Calculated properties

An Ir_Mo center (site 1 of 2) in β′-molybdic anhydride (1 in 8) was studied in DFT-HSE06, where its computed widest gap in the density of states around E_F equals 1.427 eV, its computed HOMO-LUMO energy gap ΔE_HL equals 1.427 eV, its net spin magnetization integrated over the cell equals 3 μB and its maximum spin magnetic moment on a single atom equals 0.992 μB. Experiment gives undoped MoO3 (Pnma) a band gap of 2.8 eV (powder, diffuse reflectance).
A Sn_Al center (next to 2 As and 2 P) in Ga2Al2PAs3 (space group Amm2, orthorhombic) (1 in 8) was studied in optB88-vdW, where its computed widest gap in the density of states around E_F equals 0.954 eV and its computed HOMO-LUMO energy gap ΔE_HL equals 0.000 eV.
A neutral V_Al center in SrAl2Te4 (space group I422, tetragonal) (28-atom cell) was studied in CAM-B3LYP (remark: doubtful), where its computed widest gap in the density of states around E_F equals 2.223 eV.
A neutral V_Na center (site 1 of 2) in Na3BS3 (sodium orthothioborate) (space group C2/c, monoclinic) (28-atom cell) was studied in r²SCAN+rVV10, where its computed widest gap in the density of states around E_F equals 2.714 eV and its computed HOMO-LUMO energy gap ΔE_HL equals 0.000 eV.